Calculated properties

alpha-WB | LAK | K0 350 GPa [experiment: bulk modulus 381 GPa (powder, radial X-ray diffraction in a diamond anvil cell to 36 GPa)]
beta-HfB2O5 | SCAN | K0 251 GPa [experiment: bulk modulus 223 GPa (single crystal, synchrotron single-crystal X-ray diffraction in a diamond anvil cell)]
rock-salt ZrN [Fm-3m] | PBEsol | K0 271 GPa [experiment: bulk modulus 248 GPa]
orthorhombic CuSe3Br [Pmna] | r2SCAN0 | K0 21 GPa
huntite-type YAl3(BO3)4 | HSEsol, Reuss's bound, as under hydrostatic pressure | K0 202 GPa
rocksalt CaO | r2SCAN+D4 | K0 119 GPa [experiment: bulk modulus 111 GPa (halite, static compression)]
orthorhombic Mg10Si3O14(OH)4 [Pnn2] | B3LYP | K0 145 GPa [experiment: Mg10Si3O14(OH)4 (superhydrous B, Pnnm): bulk modulus 153.83 GPa (Hill average of single-crystal elastic constants)]
Fe7C3 [Pnma] | B3LYP, Reuss's bound, as under hydrostatic pressure (remark: it relaxed far from the starting structure) | K0 142 GPa [experiment: Fe7C3 (hexagonal, ferromagnetic, P63mc): bulk modulus 186 GPa (300 K, powder XRD in diamond-anvil cell)]
gray As [R-3m] | OFR2 | K0 50 GPa [experiment: bulk modulus 41.2 GPa (single crystal, single-crystal X-ray diffraction in helium at room temperature)]
BaFeSi4O10 [P4/ncc] | r2SCAN+D3 (remark: D3 may have made this false) | K0 92 GPa [experiment: bulk modulus 62 GPa (gillespite I (tetragonal), single crystal, isothermal, static compression)]
Pd [Fm-3m] | optB86b-vdW | K0 184 GPa [experiment: bulk modulus 189 GPa (fcc, 293 K, adiabatic)]
brucite Mg(OH)2 [P-3m1] | PBE0, Reuss's bound, as under hydrostatic pressure | K0 34 GPa [experiment: bulk modulus 40 GPa (brucite, 298 K)]
Be2SiO4 [R-3] | PBE+D3 | K0 182 GPa [experiment: bulk modulus 212.8 GPa (phenacite, single crystal, 298 K, adiabatic)]
perovskite NaMgF3 [Pnma] | RPBE | K0 60 GPa [experiment: bulk modulus 75.7 GPa (orthorhombic perovskite, single crystal, 298 K, adiabatic)]
triclinic FeGe(OH)6 [P1] | MS2 | K0 105 GPa [experiment: FeGe(OH)6 (tetragonal stottite, P42/n): bulk modulus 78.4 GPa (single crystal, 300 K, high-pressure single-crystal X-ray diffraction)]
Ca3Cr2Si3O12 garnet | r2SCAN+U, Reuss's bound at 300 K | K0 155 GPa [experiment: bulk modulus 162 GPa (uvarovite, powder, isothermal, static compression)]